SrHfO3 (Cmcm), +2% biaxial strain in the (001) plane | GLLB-SC | calculated smallest direct gap: 7.101 eV; vs measured: SrHfO3 (Pnma): band gap 6.1 eV (film, spectroscopic ellipsometry)
tungsten(IV) telluride (WTe2) (P-6m2) | CAM-B3LYP | calculated smallest direct gap: 3.615 eV
Fr2NaGaCl5F (I4mm), under +5.4% shear between [110] and [001] | TASK | calculated smallest direct gap: 4.894 eV
Cs2NaGaH6 (Fm-3m), on the lattice of Cs2NaInH6 | DD-RSH-CAM | calculated smallest direct gap: 3.388 eV
stannite Cu2HgGeS4 (I-42m) | HSE06 | calculated smallest direct gap: 1.126 eV; vs measured: Cu2HgGeS4 (high-temperature orthorhombic, Pmn21): band gap 1.6 eV
silver thioaluminate (AgAlS2) (R-3m), (0001)-plane biaxial strain: -1% | WC | calculated smallest direct gap: 1.744 eV; vs measured: unstrained AgAlS2 (chalcopyrite, I-42d): band gap 3.13 eV
NaIn3As2Te2 (P-4m2) | HSE12 | calculated smallest direct gap: 1.208 eV
potassium hexafluorotantalate(V) (KTaF6) (Fm-3m) | r2SCAN | calculated smallest direct gap: 7.123 eV
Ga3AlPAs3 (P3m1), (0001)-plane biaxial strain: -2% | PBE0 | calculated smallest direct gap: 2.623 eV
NaAgTe (F-43m) | HSE06 | calculated smallest direct gap: 1.421 eV
beryllium monoxide (BeO) (P42/mnm), (110)-plane biaxial strain: +1% | evGW@r²SCAN | calculated smallest direct gap: 10.91 eV; vs measured: unstrained BeO (wurtzite, P63mc): band gap 10.6 eV
scheelite-type BaWO4 (I41/a), at 3 GPa | WC | calculated smallest direct gap: 4.587 eV
alpha-trigermanium tetranitride, -2.4% axial strain in the [11-20] direction | PBEsol | calculated smallest direct gap: 2.377 eV
BaCaCdAs2 (Cmc21) | HSE06 | calculated smallest direct gap: 1.367 eV
Ga2Al5N7 (R3m) | DD-RSH-CAM+SOC | calculated smallest direct gap: 4.898 eV
SrZnCdF6 (P312), (0001)-plane biaxial strain: -1% | AM05 | calculated smallest direct gap: 4.627 eV
RuPSe (P21/c), using the RuAsSe cell parameters | PBEsol | calculated smallest direct gap: 0.793 eV
InGaSe2I2 (Cm), (010)-plane biaxial strain: -0.75% | TASK | calculated smallest direct gap: 2.057 eV
CsNa2As (R3m), on the lattice of CsNa2P | HSE06 | calculated smallest direct gap: 0.536 eV
CdHOBr (P63mc), +1.5% biaxial strain in the (0001) plane | LDA | calculated smallest direct gap: 1.373 eV
InGaN2 (I-42d), biaxially strained by +1% in the (001) plane, cell otherwise fixed | r²SCAN0 | calculated smallest direct gap: 2.241 eV; vs measured: In0.5Ga0.5N (alloy, wurtzite, P63mc): band gap 1.75 eV (film, 295 K, optical absorption)
SrAgSCl (P4/nmm), ε = +2.4% along [001], all other strain components zero | PBE0 | calculated smallest direct gap: 2.829 eV
Cd2Ga2O5 (R3m) | SCAN | calculated smallest direct gap: 0.315 eV
Rb2PdOSe (Imm2), +3.6% shear strain between [010] and [001] | PBEsol | calculated smallest direct gap: 1.426 eV